Computed values

* ordered NbS$_{0.75}$Se$_{0.5}$Te$_{0.75}$ [Pm, no. 6]: rev-vdW-DF2 average volume per atom 23 A^3/atom
* RhAuPb4 [I422], (100) surface, 14.2 Å film: LDA surface energy 0.7 J m-2
* Zn$_2$MgO$_3$(010) [Imm2, no. 44], 19.4 Å thick film: HSE06@PBE electron affinity (EA) 4.3 eV
* Sb, (0001) surface slab, thickness ≈ 15 Å, Ge substituted for the outermost Sb: PBEsol vacuum work function 4.6 eV
* FeTeS(010) [Pmn2$_1$, no. 31], 9.7 Å thick film: r2SCAN (remark: doubtful) vacuum work function 5.1 eV
* TaWTeS3, sheet: r2SCAN ⟨d$_{NN}$⟩ 2.475 Å, thickness t measured between outermost atomic centres 3.477 Å, cell length a 3.362 Å, lattice constant b 5.815 Å, average distance between S and its 3 nearest neighbours 2.442 Å, average distance between Te and its 3 nearest neighbours 2.760 Å
* Co$_3$Mo$_3$Ge$_2$Si$_2$ [Pm, no. 6]: r2SCAN electronic DOS in a window of about ±0.4 eV centered on the Fermi energy 0.809 states/eV per atom
* ordered MoS$_{0.5}$Se$_{1.5}$ [P2/m, no. 10], free-standing 2D crystal, 2-layer slab: PBE+D3(BJ) calculated E$_g$ 1.0 eV
* BiYNa [I4/mmm, no. 139]: WC calculated E$_g$ 0.0 eV
* rhombohedral Sb$_2$Se$_3$, free-standing 2D crystal, 3-layer slab: PBE+D4 ionization energy 5.1 eV; vs measured: Sb2Se3 (orthorhombic, Pbnm setting, Pnma): ionisation energy 5.13 eV ((100) face, XPS valence band edge and secondary electron cut-off)
* FeB-type TiB(001), 9.1 Å thick film: LDA vacuum work function 3.9 eV
* α-Sn(311), d$_{slab}$ = 11.8 Å, hydrogen termination: PBEsol z$_{max}$ − z$_{min}$ of the non-H nuclei in the slab 10.23 Å, d$_{min}$ (non-H atoms only) 2.798 Å